Computed values

Ti3TaN (Pm-3m) by DFT-r2SCAN → D(E) averaged from about 0.2 eV below to about 0.2 eV above EF 0.510 states/eV per atom, GH 97.11 GPa, Young's modulus E in the Hill approximation 248.5 GPa, C11 284.4 GPa, C12 139.5 GPa, C44 118.2 GPa
hexagonal CdN2 (P6/mmm) by DFT-PBEsol → ΔEf 0.17 eV per atom
trigonal Cd5SnS4Te2 (P3m1) by DFT-HSE06 → ΔEf -0.53 eV per atom
trigonal boron monoselenide (P-3m1) by r²SCAN+D3(BJ) (remark: doubtful: two programs disagree under rev-vdW-DF2) → c lattice constant 7.153 Å
monoclinic Sn5C3Si2 (Cm) by DFT (LDA) → ΔEf 0.68 eV per atom
triclinic CsGeSe3 (P-1), lattice fixed to that of CsSnSe3 by TASK → calculated Eg (direct) 1.868 eV
tetragonal Sr2Cr3As2O2 (I-4m2), at 12 GPa by DFT-HSE06 → atomic volume 15.1 A^3/atom
orthorhombic SrCu2SiTe4 (I222) by DFT-r2SCAN → atomic volume 29.6 A^3/atom
tetragonal CaAuZn2Sn (I4mm) by DFT-r2SCAN → D(E) averaged from about 0.2 eV below to about 0.2 eV above EF 0.397 states/eV per atom
rhombohedral NaAg2TlCl6 (R3) by GW (G0W0@r²SCAN) → calculated Eg (direct) 2.496 eV
tetragonal MgRh2Al (P4/mmm) by BEEF-vdW → ΔEf -0.84 eV per atom
RbSrMg4 (F-43m) by r²SCAN+D3(BJ) (remark: doubtful) → D(E) averaged from about 0.2 eV below to about 0.2 eV above EF 0.769 states/eV per atom
CuAlSe2 (P42/m), +1.5% biaxial strain in the (001) plane by DFT-PBEsol → atomic volume 25.4 A^3/atom [measured: unstrained CuAlSe2 (I-42d): volume 21.54 Å³/atom (diffraction)]
orthorhombic Hf2ZrAl3 (Cmmm) by DFT-PBEsol → B0 115 GPa
triclinic CuCd2As2O8 (P-1) by DFT (LDA) → net magnetization 0.00 μB per atom
orthorhombic bismuth metasilicate (Cmc21), under biaxial strain of -0.5% in the (100) plane by HISS → calculated band gap Eg 4.68 eV
CuGa2AsS2 (I-4m2), +1% uniaxial strain along [100] by PBEsol+D3(BJ) (remark: doubtful: the gap is so narrow that the bands may be crossed or inverted) → calculated band gap Eg 0.03 eV
Hf2PtAl3 (Cmmm), on the lattice of Ti2PtAl3 by DFT-r2SCAN (remark: without LO-TO splitting) → ω_max(Γ) 375 cm^-1
RhCu2Al (F-43m) by DFT-HSE06 → atomic volume 12.7 A^3/atom
CoGa2Se4 (I-42m), -0.75% biaxial strain in the (001) plane by DFT-HSE06 → highest zone-center phonon frequency of the computed cell 298.8 cm^-1, max. atomic spin moment ms 2.584 μ_B, strain-induced change in total energy 0.660 meV/atom, avg. in-plane stress (+ = tension) -0.614 GPa
TiAl3Co4 (Im-3m) by DFT-r2SCAN → atomic volume 11.6 A^3/atom
orthorhombic LaAlOTe2 (Pca21) by GAM (remark: doubtful: it includes the strain energy of another functional's geometry) → ΔEf -1.16 eV per atom
cubic PbZn3S4 (P-43m) by HISS+SOC → calculated Eg (direct) 2.514 eV, hole effective mass (harmonic mean over directions) 0.806 mₑ
tetragonal Mn3PtAs (P-4m2) by PBEsol+SOC → net magnetization 0.00 μB per atom